DFT results

At the PBE level, orthorhombic calcium titanium trioxide (Pnma) shows a cell volume per atom of 11.4 Å^3/atom. Experimentally, CaTiO3 (Pnma) has a volume of 11.18 Å³/atom (diffraction).
According to r2SCAN+rVV10, Tl2Ag2HfSe4 (thallium silver hafnium selenide) (C2/m) has a cell volume per atom of 24.7 Å^3/atom.
According to r²SCAN, CeCo2Ni2Si (cerium cobalt nickel silicide) (Cmmm) has a cell volume per atom of 13.6 Å^3/atom.
According to r2SCAN+D4, P4N2H4S5 (P1) has a cell volume per atom of 17.7 Å^3/atom.